DFT results

Formula, Symmetry, System, observed, Functional, Remark, Result
PtPdV6Si4, Pm, -, -, hybrid DFT (HSE06), -, V/N 13 Å³/atom
Rh3Pd2, R-3m, -, "Pd0.4Rh0.6 (alloy, Fm-3m): Debye temperature 397.5 K (calorimetric, Heat capacity at 1.4-4.2 K)", SevenNet-l3i5 (machine-learned potential), -, C44 57.95 GPa; isotropic Poisson ratio (VRH) 0.343; longitudinal sound speed in the polycrystalline material 5.063 km s⁻¹; aggregate shear-wave velocity V_S 2.473 km s⁻¹; Debye temperature from elastic constants 337.1 K
Mg5 Zr4, I4/mmm, -, -, WC, doubtful: it includes the strain energy of another functional's geometry, formation energy from the elements 0.0 eV per atom
In5 N4 P1, R3m, -, -, PET-MAD-S 1.6 (machine-learned potential), -, C44 35.97 GPa; isotropic Poisson ratio (VRH) 0.337; H_V (empirical estimate) 6.342 GPa; longitudinal sound speed in the polycrystalline material 5.182 km s⁻¹; aggregate shear-wave velocity V_S 2.572 km s⁻¹; Debye temperature from elastic constants 332.4 K
Cu1 Nd1 Ni4, Cmmm, -1.5% (001) biaxial strain, -, DFT (PBEsol), -, lattice constant a 4.754 Å; unit-cell edge length b 8.342 Å; lattice parameter c 3.995 Å; density ρ 9.278 g/cc; average distance from each atom to its closest neighbor 2.449 Å; longest Nd–neighbour distance in the first coordination sphere 3.123 Å
Ga2 Se4 Te1, I4/m, +1% strain applied along the [001] axis, -, hybrid DFT (HSE06), -, mean transverse normal strain -0.310 %
I2 O1 S1, P2_1/m, -, -, rev-vdW-DF2, -, formation energy from the elements -0.6 eV per atom
BeHgCuSe3, Imm2, on the lattice of BeHgCuS3, -, DFT (r2SCAN), doubtful: the result may have an error that comes from the set-up or the analysis, average distance from the Se site to its first coordination shell 2.268 Å
Fe1 Ge2 Mg6, P-62m, "(11-20) in-plane biaxial strain of -4.5%, no out-of-plane cell relaxation", -, hybrid DFT (HSE06), -, density of states N(E) averaged over approximately E_F ± 0.2 eV 0.252 states/eV per atom; DOS spin polarization near E_F -21.12 %; maximum spin magnetic moment on a single atom 3.013 Bohr magnetons
AlInS2, R-3m, on the lattice of ScInS2, -, DFT (PBEsol), -, polycrystalline shear modulus in the Voigt-Reuss-Hill approximation 21.06 GPa; E_VRH 54.52 GPa; C11 77.55 GPa; C12 26.98 GPa; C13 26.03 GPa; C33 85.60 GPa
Ag4 Sb1 Sn1, P4mm, -, -, hybrid DFT (HSE06), -, compression modulus 74 GPa
CrTa4NbC6, P2/m, -, -, HISS, -, density of states N(E) averaged over approximately E_F ± 0.4 eV 0.213 states/eV per atom; DOS spin polarization near E_F -5.67 %; maximum spin magnetic moment on a single atom 2.634 Bohr magnetons